Task: estimate the vdW-DF2 result for Fe2O3 (space group R-3c).
Answer: volume per atom 9.4 Å³/atom
In the lab, it shows a volume of 10.06 Å³/atom (diffraction).

Q: What does r2SCAN give for KSiH3 (space group P21/m)?
A: The volume per atom is 16.0 Å³/atom.
Experimentally, KSiH3 (Pnma) has a volume of 16.26 Å³/atom (diffraction).

Task: estimate the r2SCAN+SOC result for the Ir-Pt compound Ir4Pt (space group I4/m).
Answer: volume per atom 14.4 Å³/atom

Q: What does PET-MAD-S 1.6+D3(BJ) (machine-learned potential) give for Ga3P2Sb (space group I-4m2) (at 1.5 GPa)?
A: The volume per atom is 22.0 Å³/atom.

Task: estimate the PET-OMAD-S (machine-learned potential) result for Sr4GeTeI2 (space group P2/m) (-3% uniaxial strain along [100]).
Answer: volume per atom 36.6 Å³/atom

Q: What does HSE06 give for the zirconium gallium silicide Zr4GaSi (space group I422)?
A: The volume per atom is 19.8 Å³/atom.

Q: What does PBEsol give for IrPt4 (space group I4/m)?
A: The volume per atom is 14.8 Å³/atom.

Task: estimate the MACE-MPA-0 (machine-learned potential) result for the Ca-Cu-Tl compound CaCu4Tl (space group F-43m).
Answer: volume per atom 16.4 Å³/atom

Task: estimate the SOGGA result for the Lu-Pd compound LuPd (space group P21/m).
Answer: volume per atom 20.2 Å³/atom
When LuPd (Pm-3m) is measured, the volume is 19.91 Å³/atom (diffraction).

Task: estimate the HSE06 result for the niobium germanide Nb5Ge (space group P2/m).
Answer: volume per atom 17.3 Å³/atom

Task: estimate the r2SCAN+D3(BJ) result for ordered WS0.75Se1.25 (space group P3m1) (+1.2% biaxial strain in the (0001) plane).
Answer: volume per atom 19.9 Å³/atom

Q: What does PBEsol give for Sn3CdSSe3 (space group R3m)?
A: The volume per atom is 24.7 Å³/atom.

Task: estimate the r2SCAN+D3(BJ) result for In3AlN4 (space group R3m).
Answer: volume per atom 14.1 Å³/atom

Q: What does PET-MAD-S 1.6 (machine-learned potential) give for the Ta-Mo compound TaMo4 (space group P-1)?
A: The volume per atom is 16.2 Å³/atom.

Task: estimate the r2SCAN result for SnSi5C6 (space group P1).
Answer: volume per atom 11.7 Å³/atom

Task: estimate the PET-MAD-S 1.6 (machine-learned potential) result for the Sc-Ti compound ScTi5 (space group P-62m).
Answer: volume per atom 18.6 Å³/atom

Q: What does PET-OMat-S+D3(BJ) (machine-learned potential) give for CsBrF6 (space group R-3m) (+0.75% biaxial strain in the (11-20) plane)?
A: The volume per atom is 19.4 Å³/atom.
Measurements on unstrained CsBrF6 (R-3) find a volume of 17.48 Å³/atom (diffraction).

Q: What does r2SCAN give for the Zr-Mo-Pd compound Zr2MoPd (space group P4/mmm)?
A: The volume per atom is 18.5 Å³/atom.

Task: estimate the PBEsol result for antiperovskite Sc3InN (space group Pm-3m).
Answer: volume per atom 17.2 Å³/atom
Experiment gives it a volume of 17.60 Å³/atom (diffraction).

Task: estimate the r2SCAN+rVV10 result for GeSc2Se4 (space group R3m).
Answer: volume per atom 24.5 Å³/atom

Task: estimate the HISS result for Ti4IrAg (space group P4/mmm).
Answer: volume per atom 16.2 Å³/atom

Q: What does r2SCAN give for the Hf-Pd-In compound Hf2PdIn (space group P4/mmm)?
A: The volume per atom is 19.6 Å³/atom.

Q: What does OFR2 give for the titanium palladium antimonide Ti2PdSb3 (space group P-4m2)?
A: The volume per atom is 19.9 Å³/atom.

Task: estimate the r2SCAN-L result for ordered Ba1.5Sr0.5N2I (space group P1).
Answer: volume per atom 26.1 Å³/atom

Q: What does r2SCAN give for the Ag-Co compound Ag2Co5 (space group I4/mmm) (remark: doubtful: it relaxed to a cell whose proportions differ from the given one's by over 8%)?
A: The volume per atom is 12.8 Å³/atom.

Task: estimate the HSE12 result for FeSi4 (space group Fmmm).
Answer: volume per atom 13.8 Å³/atom

Task: estimate the r2SCAN result for the V-Co compound V5Co (space group Cmmm).
Answer: volume per atom 12.6 Å³/atom

Task: estimate the N12 result for Hf2N2S (space group P-3m1) (+0.75% uniaxial strain along [0001]).
Answer: volume per atom 13.7 Å³/atom

Task: estimate the r2SCAN result for Rb2PbSe2O8 (space group R-3m).
Answer: volume per atom 16.3 Å³/atom

Task: estimate the HSE06 result for the yttrium indium gallium nitride Y2In2GaN5 (space group R-3m) (-2.25% biaxial strain in the (10-10) plane).
Answer: volume per atom 12.3 Å³/atom

Task: estimate the r2SCAN+D4 result for the cesium indium oxide CsInO2 (space group R-3m).
Answer: volume per atom 16.9 Å³/atom

Q: What does HSE06 give for ordered Ge0.25Si0.75 (space group P2/m)?
A: The volume per atom is 20.7 Å³/atom.